Simulation summary

monoclinic Ag3Al3Ti2 [Pm, No. 6] by PET-OMat-S (machine-learned potential) (remark: doubtful: the cells may differ in a second way, such as a distortion that only some of them made, so their differences needn't come from the stated change) => average volume per atom 16.8 Å3/atom
monoclinic ordered Sn0.25Si0.75 [Cm, No. 8], under biaxial strain of +1.5% in the (001) plane by r²SCAN-L => average volume per atom 23.7 Å3/atom
rhombohedral VTa2WC3 [R3m, No. 160] by SevenNet-0 (machine-learned potential) => average volume per atom 11.7 Å3/atom
tetragonal Sn2Rh [I4/mcm, No. 140] by DFT (PBEsol) => average volume per atom 19.4 Å3/atom [experimental value: volume 19.25 Å³/atom (diffraction)]
Pb2GeSiO8 [C2/m] by r2SCAN meta-GGA => average volume per atom 11.1 Å3/atom
cubic Zr3ZnO [Pm-3m, No. 221] by DFT (PBEsol) => average volume per atom 16.8 Å3/atom
hexagonal BaF2 [P-62m, No. 189] by PET-MAD-S 1.6 (machine-learned potential) => average volume per atom 17.8 Å3/atom [experimental value: BaF2 (Fm-3m): volume 19.86 Å³/atom (diffraction)]
orthorhombic ordered W1.5Mo0.5Ru [Cmmm, No. 65] by DFT (PBEsol) => average volume per atom 15.0 Å3/atom
AgCu2AsS4 [I-42m] by r2SCAN meta-GGA => average volume per atom 19.4 Å3/atom
rhombohedral Ge3SnS3Se [R3m, No. 160] by DFT (PBEsol) => average volume per atom 21.0 Å3/atom
monoclinic VMoC [P2_1/m, No. 11] by GAM => average volume per atom 11.5 Å3/atom
tetragonal Al2WTi3 [P4/mmm, No. 123] by HSE06 hybrid DFT => average volume per atom 16.0 Å3/atom
trigonal Al2Au2CaSr [P-3m1, No. 164] by SevenNet-0 (machine-learned potential) => average volume per atom 24.3 Å3/atom
rhombohedral MgTe [R3m, No. 160] by PBEsol+D3(BJ) => average volume per atom 32.2 Å3/atom [experimental value: MgTe (P63mc): volume 32.42 Å³/atom (diffraction)]
tetragonal AgAuTi4 [P4/mmm, No. 123] by MACE-MPA-0 (machine-learned potential) => average volume per atom 17.2 Å3/atom
cubic Co2LiSi [Fm-3m, No. 225] by r²SCAN-L => average volume per atom 10.0 Å3/atom